Calculated properties

- sodium silver sulfide (NaAgS) (space group P4/nmm, no. 129): MACE-MPA-0 (machine-learned potential) shear modulus (Hill average) 20.53 GPa, Young's modulus (Hill average) 52.83 GPa, elastic constant C11 73.83 GPa, elastic constant C12 17.40 GPa, elastic constant C13 28.99 GPa, elastic constant C33 73.67 GPa
- calcium zirconium titanium oxide (Ca2ZrTiO6) (space group C2/m, no. 12): r²SCAN+D3(BJ)-ATM volume 12 Å³ per atom
- ZrNb3C4 (space group Pm-3m): DFT-LDA (remark: without LO-TO splitting) highest zone-center phonon frequency 663 cm⁻¹
- MoFe2ScN (space group P4/mmm): WC (remark: doubtful: it includes the strain energy of another functional's geometry) formation energy -0.3 eV per atom
- hexagonal Sb2Te (space group P-3m1), +0.75% biaxial strain in the (10-10) plane: rVV10 (remark: without LO-TO splitting) highest zone-center phonon frequency 162 cm⁻¹ [measured: Sb2Te (P-3m1): highest zone-centre phonon = 162 cm⁻¹ (film, Raman at room temperature)]
- intermetallic Zr3Ir6Fe2Co (space group C2/m, no. 12): HSE06 hybrid DFT (remark: doubtful: the cell isn't fully relaxed) formation energy -0.7 eV per atom
- BaIrGeO6 (space group P312, no. 149): PBEsol+SOC (remark: not the ground state) calculated band gap 0.0 eV
- LaYAg2 (space group Amm2): DFT (PBEsol) lowest optical phonon at the zone centre (negative if imaginary) 74.75 cm⁻¹, electron-phonon coupling constant λ 0.637, electrons' mean free path at 300 K 2.860 nm
- LaCu2InO4 (space group P-3m1), +1.5% biaxial strain in the (0001) plane: r2SCAN meta-GGA lowest optical phonon at the zone centre (negative if imaginary) 29.44 cm⁻¹
- Lu2RhNi3 (space group R-3m): r²SCAN-L density of states within about 0.2 eV of the Fermi level 0.898 states/eV per atom
- intermetallic RhPt2NiAl4 (space group Cmmm, no. 65): DFT (PBEsol) (remark: without LO-TO splitting) highest zone-center phonon frequency 367 cm⁻¹
- lithium barium strontium phosphide (Li3BaSr2P3) (space group R32, no. 155): GAM bulk modulus 36 GPa
- intermetallic HfZrCoNi (space group Amm2, no. 38), under biaxial strain of +1% in the (001) plane: HSE06 hybrid DFT calculated band gap 0.0 eV
- CdSnPAs (space group I212121), -1% biaxial strain in the (100) plane: r2SCAN meta-GGA energy relative to the unstrained cell 1.332 meV/atom, mean in-plane stress, positive in tension -0.806 GPa
- SnGeAs2Se2 (space group Pnna): HSE06+D3(BJ) (remark: doubtful: it includes the strain energy of another functional's geometry) energy of mixing from GeAsSe and SnAsSe in the Pnna structure 4.643 meV/atom
- Na2GeMoN4 (space group I-4, no. 82): PET-OMat-S+D3(BJ) (machine-learned potential) elastic constant C44 56.21 GPa, Poisson's ratio (Hill average) 0.285, longitudinal speed of sound in a polycrystal 5.905 km/s, transverse speed of sound in a polycrystal 3.238 km/s, elastic Debye temperature 445.6 K
- orthorhombic HgO, under biaxial strain of +2% in the (001) plane: r²SCAN+D3(BJ) energy relative to the unstrained cell 3.570 meV/atom, mean in-plane stress, positive in tension 1.763 GPa
- strontium palladium selenide (Sr2PdSe) (space group R-3m, no. 166): r2SCAN meta-GGA formation energy -1.4 eV per atom
- BaHfN2 (space group P4/nmm): DFT (PBEsol) bulk modulus 115 GPa
- BeZnSe2 (space group P3m1): TASK calculated smallest direct gap 3.859 eV
- tetragonal double perovskite Sr2ZnWO6: r2SCAN meta-GGA lattice constant a 5.575 Å, lattice constant c 8.031 Å, density 6.925 g/cm³, mean distance to the nearest neighbour 2.069 Å
- cadmium mercury zinc sulfide (CdHgZn2S4) (space group Cm, no. 8), pressurized to 6 GPa: r2SCAN meta-GGA volume 21 Å³ per atom
- Ir4Bi4TeSe3 (space group R3): optB88-vdW volume 23 Å³ per atom
- TiMoSi (space group P4/nmm): r2SCAN meta-GGA formation energy -0.5 eV per atom
- Hf4CN3 (space group Pm-3m): HSE06 hybrid DFT calculated band gap 0.0 eV
- CaMgTe2 (space group R-3m): r²SCAN0 calculated smallest direct gap 4.284 eV
- La2Br4ICl (space group Amm2, no. 38): HSE06 hybrid DFT calculated band gap 3.5 eV
- tungsten nitride (WN2) (space group Fd-3m, no. 227), under biaxial strain of +3.6% in the (001) plane: r2SCAN meta-GGA energy relative to the unstrained cell 21.42 meV/atom, mean in-plane stress, positive in tension 3.804 GPa
- YVO4 (space group I41/amd), at 6 GPa: HSE06+BSE binding energy of the lowest direct exciton 0.982 eV, refractive index at 589 nm with excitons 2.130 [measured: YVO4 (tetragonal, I41/amd) at ambient pressure: refractive index = 2.1 (single crystal, average index)]
- rhombohedral graphite (C) (space group R-3m, no. 166), under biaxial strain of -0.8% in the (0001) plane: rev-vdW-DF2 energy relative to the unstrained cell 4.681 meV/atom, mean in-plane stress, positive in tension -10.34 GPa
- intermetallic Nb3Mo (space group Immm, no. 71): SevenNet-0 (machine-learned potential) formation energy -0.1 eV per atom
- LuAsO4 (space group P4/nbm, no. 125): r2SCAN meta-GGA formation energy -2.6 eV per atom